r2SCAN+rVV10 run on LaAuCd [P-62m, hexagonal] finished: cell volume per atom = 25 Å³/atom [observed: volume 24.74 Å³/atom (diffraction)]
PBE run on tetragonal MnCuAs [P4/nmm] finished: cell volume per atom = 14 Å³/atom
r2SCAN+D4 run on PSBr [Pbcm] finished: cell volume per atom = 29 Å³/atom
r2SCAN+rVV10 run on Ba2NiTiO5 [P4/mmm, tetragonal] finished: cell volume per atom = 13 Å³/atom
r2SCAN run on Rb2CaSnO4 [P2/m] finished: cell volume per atom = 16 Å³/atom
r2SCAN run on AlSi6P [R3m] finished: cell volume per atom = 20 Å³/atom
r2SCAN+rVV10 run on Ge4Te3I2 [Cm, monoclinic] finished: cell volume per atom = 30 Å³/atom
HSE06 run on MgH2 [C2/m] finished: cell volume per atom = 14 Å³/atom [observed: MgH2 (P42/mnm): volume 10.27 Å³/atom (diffraction)]
HSE06+D3 run on beta-HgS [F-43m] finished: cell volume per atom = 25 Å³/atom [observed: volume 25.05 Å³/atom (diffraction)]
r2SCAN+rVV10 run on PbPtF8 [C2, monoclinic] finished: cell volume per atom = 13 Å³/atom
r2SCAN+rVV10 run on Hf6CoTe2 [P-62m, hexagonal] finished: cell volume per atom = 20 Å³/atom
r2SCAN+rVV10 run on KI2O5F [Cm, monoclinic] finished: cell volume per atom = 18 Å³/atom